Q: What does PET-OMat-S (machine-learned potential) give for CoAl (P2/m)?
A: The volume per atom is 12.0 Å^3/atom.

Q: What does SevenNet-l3i5+D3(BJ) (machine-learned potential) give for monoclinic YScTa<sub>2</sub>O<sub>8</sub> (P2)?
A: The volume per atom is 12.3 Å^3/atom.

Q: What does WC give for zinc-blende ZnS (F-43m) (uniaxial strain ε = +1% along [111])?
A: The volume per atom is 19.4 Å^3/atom.
Experimentally, unstrained ZnS (F-43m) has a volume of 19.78 Å³/atom (diffraction).

Q: What does PET-MAD-S 1.6 (machine-learned potential) give for hexagonal NbSi<sub>2</sub>?
A: The volume per atom is 14.5 Å^3/atom.
Experimentally, it has a volume of 14.60 Å³/atom (diffraction).

Task: estimate the MACE-MPA-0 (machine-learned potential) result for trigonal TaCrAlC (P-3m1) (at a pressure of 20 GPa).
Answer: volume per atom 12.0 Å^3/atom

Task: estimate the r2SCAN result for trigonal Hg<sub>3</sub>Zn<sub>3</sub>SeTe<sub>5</sub> (P3m1).
Answer: volume per atom 31.0 Å^3/atom

Q: What does PBE give for ZrN (P63/mmc)?
A: The volume per atom is 12.6 Å^3/atom.
In experiments on ZrN (Fm-3m), the volume is 11.99 Å³/atom (diffraction).

Q: What does PBE+D3(BJ) give for orthorhombic BaI<sub>2</sub> (Pnma)?
A: The volume per atom is 41.1 Å^3/atom.
When it is measured, the volume is 42.18 Å³/atom (diffraction).